Computed values

r²SCAN+U predicts that Ba3Ti20O40 (space group C2/m) has a mean Bader charge on barium atoms of 1.71 e, a mean Bader charge on titanium atoms of 2.29 e and a mean Bader charge on oxygen atoms of -1.27 e.

When AgAsS2 (C2/c) is measured, the band gap is 1.95 eV (powder, diffuse reflectance absorption edge). DFT-r2SCAN gives smithite (AgAsS2) (space group C2/c) a calculated VBM–CBM gap of 1.82 eV.

DFT-r2SCAN gives Rh2BaAs2 (space group C2/c) a main component Vzz of the EFG tensor at Ba of -3.88 ×10²¹ V/m², a η of the EFG at Ba of 0.50, a magnitude of the Ba quadrupole coupling constant of 22.1 MHz, a highest-frequency Ba NQR line of 11.5 MHz, a main component Vzz of the EFG tensor at Rh of -2.77 ×10²¹ V/m² and a η of the EFG at Rh of 0.38.

DFT-r2SCAN gives Sc3Mg2Ag3 (space group Immm) (remark: metallic, and in good metals electrons carry most of the heat) a ratio of bulk modulus to shear modulus of 2.32, a compressional wave velocity of 4.62 km s⁻¹, a transverse speed of sound of 2.42 km s⁻¹, an average acoustic velocity of 2.70 km s⁻¹, a Debye temperature of 294 K and a lower limit of lattice thermal conductivity of 0.70 W/mK.